Calculated properties

When Co4 Fe1 Y1 (F-43m) is calculated with r²SCAN, the density is 7.75 g/cm³, the energy above competing phases is 149 meV/atom, the cohesive energy is 4.63 eV/atom and the states at Fermi level is 1.02 per eV per atom.
When La4 Mn3 Ni1 O12 (R-3) is calculated with r²SCAN+U, the largest atomic moment is 3.81 μB, the magnetisation is 0.64 T and the lead of parallel spins over the best other order is 20 meV per magnetic atom.
When AlTiSe3 (P21/m) is calculated with r²SCAN+U+rVV10, the density is 4.43 g/cm³ and the energy above competing phases is 1 meV/atom.
When Ni4 Pd13 Sn3 (P4/mmm) is calculated with GGA-PBEsol, the formation energy is -0.29 eV per atom.
We ran r²SCAN on the (201) surface plane of niobium oxyphosphate (P4$_{1}$2$_{1}$2) and found that its surface energy is 0.98 J/m².
We ran HSE on Zn2HfSnN4 (I-4) and found that its calculated band gap is 2.71 eV.
When O6 Ru1 Ti2 (P2$_{1}$/c) is calculated with r²SCAN+U, the largest atomic moment is 0.98 μB, the magnetisation is 0.00 T and the lead of parallel spins over the best other order is -171 meV per magnetic atom.
We ran r²SCAN+rVV10 on Ni2 S5 Y2 (P4$_{2}$/m) and found that its net magnetic moment is 0.00 μB per atom.
We ran r²SCAN on strontium carbide (P-1) and found that its calculated band gap is 0.40 eV.
When Mo2SiO7 (P2) is calculated with r²SCAN+rVV10, the density is 4.55 g/cm³, the energy above competing phases is 57 meV/atom, the cohesive energy is 6.03 eV/atom and the states at Fermi level is 0.15 per eV per atom.
When silver(III) oxide (Fdd2) is calculated with r²SCAN, the volume is 12.5 Å³ per atom. Experiment gives it a volume of 12.36 Å³/atom (diffraction).
When the (10-14) surface of TlZn2AuO4 (R-3m) is calculated with r²SCAN, the surface energy is 0.75 J/m².
We ran r²SCAN on the (100) surface plane of Cu1 Ru1 Zn2 (I4/mmm) and found that its surface energy is 1.75 J/m².
We ran r²SCAN on Ag22 Cd14 S9 Zn8 (P-4m2) and found that its shear modulus is 27 GPa and its Young's modulus is 74 GPa.
When YCuAlP (R3m) is calculated with r²SCAN+rVV10, the formation energy is -0.65 eV per atom.
We ran r²SCAN on Be2 Co3 V1 (P-3m1) and found that its volume is 9.6 Å³ per atom.